We ran HSE06 on CsAsO2 (P3_121) and found that its average electron effective mass is 0.71 m₀.
We ran r2SCAN on GdCuO2 (P6_3/mmc) (remark: doubtful) and found that its average electron effective mass is 0.71 m₀.
We ran r2SCAN on Y3Sc3Ta2O14 (C2) and found that its average electron effective mass is 1.31 m₀.
When SrMoS4 (I41/amd) (+3% biaxial strain in the (001) plane) is calculated with r2SCAN, the average electron effective mass is 0.64 m₀.
When a two-dimensional crystal of ordered As2S1.5Te1.5 (-3% biaxial strain in its plane) is calculated with LDA, the average electron effective mass is 0.24 m₀.
When C6H4INO (P2_1) is calculated with rVV10 (remark: doubtful), the average electron effective mass is 2.38 m₀.
When CaWSe4 (I4_1/a) is calculated with LMBJ, the average electron effective mass is 0.90 m₀.
We ran r2SCAN on GaNbO4 (C2/m) (+1.5% biaxial strain in the (001) plane) and found that its average electron effective mass is 1.90 m₀.
We ran GLLB-SC on Ba2SrMgS4 (P2/m) and found that its average electron effective mass is 0.48 m₀.
We ran r2SCAN on BeMnS2 (I-42d) and found that its average electron effective mass is 2.02 m₀.
We ran PBEsol on RbBaCl3 (R-3) (on the lattice of RbPbCl3) and found that its average electron effective mass is 0.45 m₀.
We ran LAK on cubic SrTiO3 and found that its average electron effective mass is 0.65 m₀. Measurements on SrTiO3 (Pm-3m) find an electron mass of 1.8 mₑ (roughly, a density-of-states mass, at light doping, below 9 K, from the electronic specific heat, on Nb-doped single crystals).
When Zn2CdO3 (Cmc21) is calculated with r2SCAN, the average electron effective mass is 0.13 m₀.
We ran r2SCAN on Al4Ti3O12 (R-3) (remark: doubtful) and found that its average electron effective mass is 2.26 m₀.
When BaLaNO (R3m) (-1.6% biaxial strain in the (0001) plane) is calculated with r2SCAN, the average electron effective mass is 0.61 m₀.
When C18H8N4O2 (C2/m) (at 1 GPa) is calculated with rVV10 (remark: doubtful), the average electron effective mass is 1.26 m₀.
When Pb3Ge3S2Se4 (P-3m1) is calculated with HSE06 (remark: doubtful), the average electron effective mass is 0.13 m₀.
We ran r2SCAN on AuInS2 (P4_2/m) (+0.5% biaxial strain in the (001) plane) (remark: doubtful: it relaxed to a cell whose proportions differ from the given one's by over 8%) and found that its average electron effective mass is 0.96 m₀.
We ran r2SCAN+rVV10 on C7H3F2As (P2_1/m) and found that its average electron effective mass is 3.02 m₀.
When InAl4P4N (Imm2) is calculated with SOGGA11, the average electron effective mass is 0.35 m₀.
When LaScAl2O6 (P4/mmm) (at 9 GPa) is calculated with r2SCAN, the average electron effective mass is 0.79 m₀.
We ran AM05 on CsScH2P2O8 (P21/c) (+4.5% uniaxial strain along [100]) (remark: doubtful: the result may have an error that comes from the set-up or the analysis) and found that its average electron effective mass is 3.64 m₀.
When CTe2 (P42/mnm) is calculated with HLE16, the average electron effective mass is 1.07 m₀.
We ran r2SCAN+D3(BJ) on H4GeNBr3 (R3) (remark: doubtful: two programs disagree under rev-vdW-DF2) and found that its average electron effective mass is 0.58 m₀.